L21 Co2TiSi; DFT (r2SCAN); cell volume per atom 12 A^3/atom
Na2SrTa2O7 [I4/mmm, tetragonal]; r²SCANh; cell volume per atom 13 A^3/atom
PdSnTe [P213]; r²SCAN+rVV10; cell volume per atom 23 A^3/atom
YHfCu2In [P42/mnm, tetragonal]; DFT (r2SCAN); cell volume per atom 19 A^3/atom
Nb3Si [Pnma, orthorhombic]; DFT (r2SCAN); cell volume per atom 17 A^3/atom; vs experimental value: Nb3Si (Pm-3m): volume = 18.79 Å³/atom (diffraction)
Sc3Cu4Ge2 [P-62m, hexagonal], no spin; DFT (r2SCAN); cell volume per atom 16 A^3/atom
Li2Fe2OSe3 [Pc]; DFT (r2SCAN); cell volume per atom 19 A^3/atom
SnP2Se3S3 [R3, rhombohedral]; rev-vdW-DF2; cell volume per atom 24 A^3/atom
CsNa5P2 [Immm]; LAK; cell volume per atom 31 A^3/atom
ScNi3B2 [P6222, hexagonal]; DFT (r2SCAN); cell volume per atom 10 A^3/atom
UAsN [P4/nmm, tetragonal]; DFT (PBEsol); cell volume per atom 17 A^3/atom
CsLu2Se6 [Immm, orthorhombic]; r²SCAN+rVV10; cell volume per atom 28 A^3/atom
Ti3SbH2 [P42/mmc]; DFT (PBE); cell volume per atom 13 A^3/atom
BaHfCl6 [F-43m]; r²SCAN+rVV10; cell volume per atom 29 A^3/atom
potassium tetrabromoplatinate(II) (K2PtBr4) [P4/mmm, tetragonal]; DFT (PBE); cell volume per atom 36 A^3/atom
PdPb3 [Cmce]; DFT (r2SCAN); cell volume per atom 26 A^3/atom
Ag3Ni2F7 [P-1, triclinic]; r²SCAN+U; cell volume per atom 14 A^3/atom
MgAu2O4 [I41/a, tetragonal]; r²SCAN+rVV10; cell volume per atom 15 A^3/atom
potassium aluminum molybdate (KAlMo2O8) [P-3m1, trigonal]; DFT (r2SCAN); cell volume per atom 16 A^3/atom
cesium hexafluoroaluminate (Cs3AlF6) [R-3, rhombohedral]; DFT (r2SCAN); cell volume per atom 20 A^3/atom; vs experimental value: Cs3AlF6 (Fm-3m): volume = 20.26 Å³/atom (diffraction)
NaF2 [I4/mmm]; r²SCAN+rVV10; cell volume per atom 13 A^3/atom
nickel hydroxide (Ni(OH)2) [R-3m, rhombohedral]; r²SCAN+rVV10; cell volume per atom 8 A^3/atom; vs experimental value: Ni(OH)2 (P-3m1): volume = 7.80 Å³/atom (293 K, diffraction)
NiV5N4 [P-6m2, hexagonal]; DFT (PBE); cell volume per atom 9 A^3/atom
ReFeAl2 [P4/nmm, tetragonal]; DFT (r2SCAN); cell volume per atom 13 A^3/atom
Ba2Ge5S12 [P1]; r²SCAN+rVV10; cell volume per atom 24 A^3/atom
Mn2TiO6 [P1, triclinic]; r²SCAN+rVV10; cell volume per atom 10 A^3/atom
Lu3AgN [Pm-3m]; DFT (r2SCAN); cell volume per atom 20 A^3/atom
rocksaline MgWN2; r²SCANh; cell volume per atom 10 A^3/atom
AuGaSn [P4/nmm, tetragonal]; DFT (r2SCAN); cell volume per atom 22 A^3/atom
GdFe2Ni3 [P6/mmm, hexagonal]; DFT (PBE); cell volume per atom 14 A^3/atom
CeCo2Si2 [I4/mmm, tetragonal]; DFT (PBE); cell volume per atom 15 A^3/atom; vs experimental value: volume = 15.34 Å³/atom (diffraction)
chalcopyrite copper gallium telluride [I-42d, tetragonal]; DFT (r2SCAN); cell volume per atom 27 A^3/atom